Simulation summary

According to r2SCAN meta-GGA, B2 RuAl (Pm-3m) has an electronic DOS in a window of about ±0.2 eV centered on the Fermi energy of 0.757 states/eV per atom, a mean Fermi velocity ⟨v$_{F}$⟩ of 5.814 10⁵ m/s, a G$_{Hill}$ of 117.5 GPa, a Young's modulus (Voigt–Reuss–Hill average) of 300.0 GPa, an elastic constant C$_{11}$ of 348.7 GPa and an elastic constant C$_{12}$ of 161.2 GPa. In experiments on it, the shear modulus is 106 GPa (polycrystal, experimental column of Table 8) and the Young's modulus is 267 GPa (B2).
According to r2SCAN meta-GGA, InMnO3 (P63/mmc) (no spin) has an electronic DOS in a window of about ±0.2 eV centered on the Fermi energy of 0.628 states/eV per atom.
At the AM05+U level, DyNi₂Si₂ (#139) (remark: doubtful: the cells may be in different spin or electronic states, so their differences needn't come from the stated change) shows an electronic DOS in a window of about ±0.2 eV centered on the Fermi energy of 0.606 states/eV per atom, a spin polarization P close to the Fermi level of -4.71 % and a maximum local spin moment of 4.988 μ_B.
According to rVV10, LiTl (Fd$\bar{3}$m, #227) has an electronic DOS in a window of about ±0.2 eV centered on the Fermi energy of 0.413 states/eV per atom, a mean Fermi velocity ⟨v$_{F}$⟩ of 5.942 10⁵ m/s, an elastic constant C$_{11}$ of 19.66 GPa, an elastic constant C$_{12}$ of 29.25 GPa and an elastic constant C$_{44}$ of 5.50 GPa.
According to RPBE, Ga$_{4}$As$_{3}$Bi (Pmm2, #25) has an electronic DOS in a window of about ±0.2 eV centered on the Fermi energy of 0.011 states/eV per atom.
According to optB86b-vdW, VWSe$_{2}$Te$_{2}$ (P3m1, #156) has an electronic DOS in a window of about ±0.2 eV centered on the Fermi energy of 0.301 states/eV per atom, a spin polarization P close to the Fermi level of -33.13 % and a maximum local spin moment of 0.764 μ_B.
At the GGA-PBEsol level, Si$_{4}$C$_{3}$Ge (Pm, #6) (-2% biaxial strain in the (001) plane) shows an electronic DOS in a window of about ±0.2 eV centered on the Fermi energy of 0.123 states/eV per atom, a strain energy per atom of 8.252 meV atom⁻¹ and a mean biaxial stress (tension positive) of -5.502 GPa.
According to rev-vdW-DF2, Ni$_{3}$GeO$_{4}$ (Cm, #8) (-2% uniaxial strain along [001]) has an electronic DOS in a window of about ±0.2 eV centered on the Fermi energy of 0.449 states/eV per atom, a spin polarization P close to the Fermi level of -27.58 %, a maximum local spin moment of 1.423 μ_B, a strain energy per atom of 1.813 meV atom⁻¹ and a uniaxial stress (tension positive) of -2.805 GPa.
According to r2SCAN meta-GGA, Ta$_{2}$W$_{3}$CN$_{4}$ (I4/mmm, #139) has an electronic DOS in a window of about ±0.2 eV centered on the Fermi energy of 0.241 states/eV per atom.
At the GGA-PBE level, Ru$_{3}$Ni (P$\bar{6}$m2, #187) (+1% biaxial strain in the (0001) plane) shows an electronic DOS in a window of about ±0.2 eV centered on the Fermi energy of 1.027 states/eV per atom, a mean Fermi velocity ⟨v$_{F}$⟩ of 3.977 10⁵ m/s, a strain energy per atom of 4.626 meV atom⁻¹ and a mean biaxial stress (tension positive) of 5.555 GPa.
According to PBE+D4, AuBiO$_{2}$ (P4mm, #99) (remark: doubtful) has an electronic DOS in a window of about ±0.2 eV centered on the Fermi energy of 0.186 states/eV per atom.
At the rSCAN level, tantalum monocarbide (TaC) (P3m1, #156) shows an electronic DOS in a window of about ±0.2 eV centered on the Fermi energy of 0.480 states/eV per atom.
At the revTPSS level, cubic SrNbO$_{3}$ (+2% uniaxial strain along [001], other dimensions held) (remark: doubtful) shows an electronic DOS in a window of about ±0.2 eV centered on the Fermi energy of 0.241 states/eV per atom.
At the GGA-PBEsol level, niobium mononitride (NbN) (Fm$\bar{3}$m, #225) shows an electronic DOS in a window of about ±0.2 eV centered on the Fermi energy of 0.477 states/eV per atom.
At the DFT-LDA level, CoRuGeSi (Pmm2, #25) (on the lattice of CoNiGeSi) shows an electronic DOS in a window of about ±0.2 eV centered on the Fermi energy of 0.871 states/eV per atom, a mean Fermi velocity ⟨v$_{F}$⟩ of 2.301 10⁵ m/s, a spin polarization P close to the Fermi level of -11.41 % and a maximum local spin moment of 0.385 μ_B.
According to vdW-DF2, FeCo2 (R3m) has an electronic DOS in a window of about ±0.2 eV centered on the Fermi energy of 0.981 states/eV per atom, a spin polarization P close to the Fermi level of -40.02 % and a maximum local spin moment of 2.689 μ_B.
According to PBE+D3(BJ), Pt$_{3}$Se$_{2}$Te$_{4}$ (C2/m, #12) (C2/m order with 44% unlike pairs) has an electronic DOS in a window of about ±0.2 eV centered on the Fermi energy of 0.352 states/eV per atom and a ΔE relative to the Cm configuration of -5.517 meV atom⁻¹.
At the r2SCAN meta-GGA level, Ti$_{3}$MoN$_{2}$ (Imm2, #44) shows an electronic DOS in a window of about ±0.2 eV centered on the Fermi energy of 0.665 states/eV per atom.
According to MS2, In$_{2}$Al$_{2}$N$_{3}$P (Pmm2, #25) has an electronic DOS in a window of about ±0.2 eV centered on the Fermi energy of 0.074 states/eV per atom.
According to GGA-PBE, GaGe$_{2}$BiSe$_{5}$ (P3m1, #156) has an electronic DOS in a window of about ±0.2 eV centered on the Fermi energy of 0.284 states/eV per atom.
According to DFT-LDA, molybdenum mononitride (MoN) (P$\bar{6}$2m, #189) has an electronic DOS in a window of about ±0.2 eV centered on the Fermi energy of 0.865 states/eV per atom.
At the GGA-PBEsol level, Nb3CN2 (P-6m2) (-4.5% biaxial strain in the (0001) plane) shows an electronic DOS in a window of about ±0.2 eV centered on the Fermi energy of 0.366 states/eV per atom.
According to r2SCAN meta-GGA, AuAlH$_{4}$ (Cmmm, #65) has an electronic DOS in a window of about ±0.2 eV centered on the Fermi energy of 0.010 states/eV per atom.
According to GGA-PBE, an isolated sheet of Fe$_{2}$AsCl (-1.6% uniaxial strain along a shortest lattice vector) has an electronic DOS in a window of about ±0.2 eV centered on the Fermi energy of 0.464 states/eV per atom, a spin polarization P close to the Fermi level of 34.42 % and a maximum local spin moment of 2.334 μ_B.
According to GGA-PBE, monoclinic CoGe (C2/m) (+2.4% biaxial strain in the (001) plane) has an electronic DOS in a window of about ±0.2 eV centered on the Fermi energy of 0.597 states/eV per atom.
At the GGA-PBE level, rock-salt EuS (Fm-3m) (+1.6% uniaxial strain along [111], other dimensions held) (remark: doubtful) shows an electronic DOS in a window of about ±0.2 eV centered on the Fermi energy of 0.716 states/eV per atom and a spin polarization P close to the Fermi level of 83.41 %.
According to GGA-PBEsol, PtIr$_{2}$NiSi$_{4}$ (Pm, #6) has an electronic DOS in a window of about ±0.2 eV centered on the Fermi energy of 0.174 states/eV per atom.
At the revPBE level, α-manganese(II) sulfide (at 6 GPa) (remark: not the ground state) shows an electronic DOS in a window of about ±0.2 eV centered on the Fermi energy of 0.532 states/eV per atom, a mean Fermi velocity ⟨v$_{F}$⟩ of 5.732 10⁵ m/s, a spin polarization P close to the Fermi level of -9.97 % and a maximum local spin moment of 3.928 μ_B. When MnS (α, Fm-3m) at ambient pressure is measured, the ordered moment is 5 μB (for Mn, 4.2 K).
According to LAK, ordered W$_{0.8}$Mo$_{0.2}$ (C2/m, #12) has an electronic DOS in a window of about ±0.2 eV centered on the Fermi energy of 0.379 states/eV per atom.
At the rSCAN level, Mg3P (Pm-3m) shows an electronic DOS in a window of about ±0.2 eV centered on the Fermi energy of 0.373 states/eV per atom.
At the GGA-PBE level, Y$_{4}$Pd$_{4}$GaBi (P4/m, #83) (remark: doubtful) shows an electronic DOS in a window of about ±0.2 eV centered on the Fermi energy of 0.579 states/eV per atom.
According to DFT-LDA, Sr$_{2}$TiBiSe$_{6}$ (P4/mmm, #123) has an electronic DOS in a window of about ±0.2 eV centered on the Fermi energy of 0.478 states/eV per atom.